PBEsol gives Ru2PtNi [No. 187] an average vF of 3.107 10⁵ m/s, a Hill shear modulus of 107.5 GPa, an E_Hill of 288.2 GPa, a second-order elastic constant C11 of 473.0 GPa, a second-order elastic constant C12 of 225.2 GPa and a second-order elastic constant C13 of 206.9 GPa.
PET-MAD-S 1.6 (machine-learned potential) gives Zr [No. 225] a compression modulus of 73 GPa. In experiments on Zr (hcp, P63/mmc), the bulk modulus is 89.8 GPa (polycrystal, 298 K).
LDA gives 9R Li [No. 166] a near-Fermi-level density of states (DOS, window half-width ≈ 0.2 eV) of 0.488 states/eV per atom, an average vF of 7.619 10⁵ m/s, a ħω_p (directional average) of 6.635 eV, a free-carrier plasma energy in the ab plane of 6.621 eV, a Drude ħω_p (c-axis component) of 6.664 eV and a ρ × λ (directional average) of 9.234 10⁻¹⁶ Ω m². In the lab, Li (Im-3m) shows a plasma energy of 6.4 eV (by fitting optical data) and a plasma energy of 6.4 eV (Drude fit to optical data).
SCAN predicts that VCr [No. 221] has a near-Fermi-level density of states (DOS, window half-width ≈ 0.4 eV) of 0.883 states/eV per atom.
PBEsol predicts that wurtzite AlSb [No. 186] has a compression modulus of 54 GPa. When AlSb (phase not stated) is measured, the bulk modulus is 59.3 GPa (298 K, cubic, from single-crystal elastic constants).
r2SCAN predicts that TiRu2Ta [P4/mmm] has a resistivity ρ at 300 K of 36.7 μΩ·cm.
PBEsol predicts that TlCu2Se2 [I4/mmm] has a compression modulus of 46 GPa.
WC gives Cs2LiBiCl6 [No. 225] a calculated VBM–CBM gap of 3.49 eV.
PET-OMAD-S (machine-learned potential) predicts that CuAu-ordered Al0.5Ga0.5As [No. 115] has a Debye temperature derived from elastic moduli of 333.4 K.
Stillinger-Weber (force field) gives Zn2STe [P3m1] (+3% biaxial strain in the (0001) plane) an average volume per atom of 25.1 Å3/atom.
PBEsol predicts that GaBAs2 [No. 160] has a Debye temperature derived from elastic moduli of 438.4 K.
PBEsol predicts that InAl2P2As [I-4m2] has a S-wave velocity of the polycrystalline material of 3.233 km s⁻¹ and a Debye temperature derived from elastic moduli of 378.1 K.